Formula  Symmetry  experiment  Theory  Result
cryolite-type sodium yttrium chloride  -  -  HSE06  calculated minimum direct energy gap 6.66 eV; calculated SOC-corrected band gap 6.64 eV
Cd₄TeSeS₂  I-42m, No. 121  -  HSE06  calculated minimum direct energy gap 1.59 eV; calculated SOC-corrected band gap 1.43 eV
Ba4BiInO8  Cmmm  -  HSE06  calculated minimum direct energy gap 2.87 eV; calculated SOC-corrected band gap 2.66 eV
K2NiF4-type strontium orthostannate  I4/mmm, No. 139  Sr2SnO4 (Cmce): optical gap 4.6 eV (roughly, at an unstated temperature, by optical absorption)  HSE06  calculated minimum direct energy gap 4.96 eV; calculated density 5.75 g/cm³; formation energy with respect to competing phases 9 meV atom⁻¹
Cs₃NaPb₄  Cmcm, No. 63  -  HSE06  calculated minimum direct energy gap 1.12 eV; calculated SOC-corrected band gap 0.80 eV
Ca3(TeO3)2Br2  C2/m  -  HSE06  calculated minimum direct energy gap 4.67 eV
Pb₃Zn₃V₂TeO₁₄  P321, No. 150  -  HSE06  calculated minimum direct energy gap 4.78 eV
La3PN5  P-1  -  HSE06  calculated minimum direct energy gap 1.45 eV; calculated SOC-corrected band gap 1.41 eV
Ni₂V₄O₉  Cc, No. 9  -  HSE06  calculated minimum direct energy gap 1.99 eV; calculated density 5.23 g/cm³; formation energy with respect to competing phases 26 meV atom⁻¹
Ba₄Mn₃O₁₀  Cmce, No. 64  -  r2SCAN+U  calculated minimum direct energy gap 2.45 eV
HgCdTeS  R3m, No. 160  -  HSE06  calculated minimum direct energy gap 0.31 eV
In₂VTe₄  P-3m1, No. 164  -  HSE06  calculated minimum direct energy gap 1.13 eV
CuZn₂AlSe₄  I-42m, No. 121  -  HSE06  calculated minimum direct energy gap 2.24 eV
In2SnO5  Pnnm  -  HSE06  calculated minimum direct energy gap 2.89 eV
Ti₂SnO₆  P4₂/mnm, No. 136  -  r2SCAN+U+rVV10  calculated minimum direct energy gap 2.26 eV
V₄O₇F₅  P1, No. 1  -  r2SCAN+U  calculated minimum direct energy gap 1.22 eV
CuVP₂S₆  P1, No. 1  -  r2SCAN+rVV10  calculated minimum direct energy gap 0.42 eV
magnesium thioaluminate  I-4, No. 82  MgAl2S4 (Pnma): band gap 4.14 eV (single crystal, 300 K, optical energy gap)  HSE06  calculated minimum direct energy gap 4.47 eV
ZrSiO4  I41/amd  density 4500 kg/m³, or 4.5 g/cm³ (zircon)  HSE06  calculated minimum direct energy gap 6.77 eV; calculated density 4.66 g/cm³; formation energy with respect to competing phases -20 meV atom⁻¹
KLiZrSe₃  Cmcm, No. 63  -  HSE06  calculated minimum direct energy gap 1.80 eV; calculated density 4.14 g/cm³; formation energy with respect to competing phases 1 meV atom⁻¹
RuIn₃  P4₂/mnm, No. 136  -  HSE06  calculated minimum direct energy gap 1.09 eV; calculated SOC-corrected band gap 0.56 eV
chalcopyrite ZnGeSb₂  -  -  HSE06+D3  calculated minimum direct energy gap 0.79 eV; calculated density 5.81 g/cm³; formation energy with respect to competing phases 35 meV atom⁻¹
BaSrAl₄O₈  P2₁, No. 4  -  HSE06  calculated minimum direct energy gap 6.03 eV
BaLa2O4  Pnma  -  HSE06  calculated minimum direct energy gap 4.66 eV; calculated density 6.36 g/cm³; formation energy with respect to competing phases 3 meV atom⁻¹